First-principles data

## CaNi4O8 in R-3m, S substituting for O (site 1 of 2), 1 in 16
r2SCAN0 results
calculated largest energy gap near the Fermi level: 2.556 eV
calculated occupied-unoccupied gap: 2.556 eV
total spin magnetic moment of the cell: 4 μB
largest single-site spin moment (m_max): 1.771 μB

## HgZn4S5 in I-4, neutral Zn self-interstitial, calculated in a cell of 40 atoms
evGW@r2SCAN results
remark: doubtful
calculated largest energy gap near the Fermi level: 1.803 eV

## hexagonal lanthanum bromide, substitutional I impurity at the Br site, sublattice concentration 1/18
HSE results
calculated largest energy gap near the Fermi level: 4.360 eV
calculated occupied-unoccupied gap: 4.360 eV
lab value: undoped LaBr3 (P63/m): band gap 5.3 eV

## BaAu2SnS4 in C2221
HSE results
calculated largest energy gap near the Fermi level: 1.658 eV
calculated occupied-unoccupied gap: 1.658 eV

## Be4CoAl in F-43m
GGA-PBEsol results
calculated largest energy gap near the Fermi level: 0.498 eV
calculated occupied-unoccupied gap: 0.498 eV

## magnesium peroxide in Pa-3, substitutional In impurity at the Mg site, 25% In doping
r²SCAN results
calculated largest energy gap near the Fermi level: 2.039 eV
calculated occupied-unoccupied gap: 2.039 eV
lab value: MgO2 (Pa-3): optical gap 4.41 eV (nanostructure, UV-Vis absorption)

## Ge4Si7C in R3
HISS results
calculated largest energy gap near the Fermi level: 0.967 eV
calculated occupied-unoccupied gap: 0.967 eV

## SrNi2V2O8 in R-3
r²SCAN results
calculated largest energy gap near the Fermi level: 2.289 eV
calculated occupied-unoccupied gap: 2.289 eV